## 4H-elemental silicon (P6_3/mmc, No. 194)
HSE06 results
computed lowest direct band-gap energy E_dir: 2.011 eV
experiment: Si (phase not stated): smallest direct gap 3.4 eV (4 K)

## w-BN (P63mc), -1.6% biaxial strain in the (11-20) plane
HSE06@PBE results
computed lowest direct band-gap energy E_dir: 9.919 eV
experiment: BN (hexagonal (layered), P63/mmc): smallest direct gap 6.42 eV (film, 300 K, photocurrent excitation spectroscopy)

## α-germanium(IV) nitride
HSE06@PBE results
computed lowest direct band-gap energy E_dir: 3.766 eV

## baddeleyite-type hafnium dioxide
HSE06@PBE results
computed lowest direct band-gap energy E_dir: 6.023 eV
experiment: smallest direct gap 5.61 eV (monoclinic, powder, 300 K, diffuse reflectance)

## trigonal MgCdZn2S4 (P3m1, No. 156), uniaxial strain ∥ [11-20]: +1.5%
PBE+D3(BJ) results
computed lowest direct band-gap energy E_dir: 1.775 eV

## rhombohedral ordered Ga0.5Al1.5O3 (R-3, No. 148), under biaxial strain of -2% in the (0001) plane
GLLB-SC results
computed lowest direct band-gap energy E_dir: 7.929 eV
experiment: Ga0.5Al1.5O3 (alloy, R-3c): band gap 7.88 eV (film, XPS energy-loss onset)

## monoclinic ordered Si2.5Ge0.5N4 (Pm, No. 6), under biaxial strain of +1.5% in the (001) plane
HSE06@PBE results
computed lowest direct band-gap energy E_dir: 5.463 eV

## BaSr7Zn4S12 (Pm)
revTPSS results
computed lowest direct band-gap energy E_dir: 2.385 eV